| Formula | Symmetry | System | experimental value | Theory | Result |
|---|---|---|---|---|---|
| hcp Ag | P63/mmc | +0.5% biaxial strain in the (0001) plane | unstrained Ag (P63/mmc): volume = 17.81 Å³/atom (diffraction) | GFN1-xTB (tight binding) | volume 19 Å³ per atom |
| body-centered cubic Na | - | - | electron–phonon coupling constant = 0.16 (recommended thermodynamic lambda) | r²SCAN | electron-phonon coupling constant λ 0.162; electrons' mean free path at 300 K 47.62 nm |